Computed values

We ran DFT-PBE on PbSi<sub>5</sub>N<sub>8</sub> in R-3m, No. 166 (+3% isotropic strain within the (0001) plane) and found that its average volume per atom is 10.1 Å³/atom.

We ran PBE+U on Ca<sub>2</sub>NiB<sub>2</sub>O<sub>6</sub> in P2<sub>1</sub>/c, No. 14 and found that its average volume per atom is 11.7 Å³/atom.

Experiment gives unstrained Ga2O3 (C2/m) a volume of 10.44 Å³/atom (273 K, diffraction). We ran DFT-PBEsol on Rh2O3(II)-type gallia (+2.4% isotropic strain within the (001) plane) and found that its average volume per atom is 9.8 Å³/atom.

When TiTa2NbC4 in Cm (-3% biaxial strain in the (010) plane) is calculated with DFT-PBE, the average volume per atom is 10.6 Å³/atom.